Computed values

Crystal  Symmetry  System  Functional  Remark  Result  experimental value
PtCoO2  R-3m  Ga substituting for Pt, 1 in 7  HSE06 hybrid DFT  -  ΔE_sub -1.37 eV  -
MgZn2WO6  R3, No. 146  point defect Al_{Zn} (3-fold site), 1 of 8 replaced  AM05  doubtful: it includes the strain energy of another functional's geometry  ΔE_sub -2.30 eV  -
Ba3As2Sb  P-62m, No. 189  -  r2SCAN meta-GGA  -  crystallographic density D_x 4.866 g/cm^3; mean NN distance 3.036 angstrom; cell parameter a 8.972 angstrom; lattice parameter c 6.693 angstrom; average Sb nearest-neighbor distance 2.828 angstrom  -
Cr2GaSe4  Fd-3m, No. 227  -  DFT-LDA  -  electronic density of states near the Fermi level (within about 0.4 eV) 0.376 states/eV per atom; spin polarization near the Fermi level 36.63 %; maximum spin magnetic moment on a single atom 3.143 μ_B  -
Sc5InSb2Te4  P1, No. 1  -  r2SCAN meta-GGA  -  electronic density of states near the Fermi level (within about 0.4 eV) 0.493 states/eV per atom; ΔH_mix relative to Sc3SbTe2 (C2/c) and In3SbTe2 (C2/c) -1.642 meV atom⁻¹  -
SrAuAg2  R3m, No. 160  -  DFT-LDA  -  atomic volume 23.0 Å^3/atom  -
VCo6Ge  P4/mmm, No. 123  neutral point defect Vac_{V}, 32-atom simulation cell  DFT (PBEsol)  doubtful  electronic density of states near the Fermi level (within about 0.4 eV) 1.317 states/eV per atom; spin polarization near the Fermi level -47.32 %; total magnetic moment per cell 23.11 μ_B; maximum spin magnetic moment on a single atom 1.475 μ_B  -
Sc5O2  P-1  neutral Sc vacancy (site 3 of 3), 28-atom cell, Sc-rich  PET-MAD-S 1.6 (machine-learned potential)  -  defect formation energy 2.09 eV  -
Mo3VSe8  Imm2  neutral O interstitial, 24-atom cell  r2SCAN+rVV10  -  electronic density of states near the Fermi level (within about 0.4 eV) 0.082 states/eV per atom  -
TaFe(110) surface  Pm-3m, No. 221  t_film = 8.6 Å  HSE06 hybrid DFT  -  theoretical electronic band gap 0.00 eV  -
Hf2PtSe4Te2  Cm  sheet, 2 layers  HSE06+D3  doubtful  electron affinity 4.44 eV  -
B2 PtAl  -  -  r2SCAN+SOC  -  theoretical electronic band gap 0.00 eV  PtAl (cubic chiral B20 (FeSi type), P213): band gap 0 eV (metallic, no gap)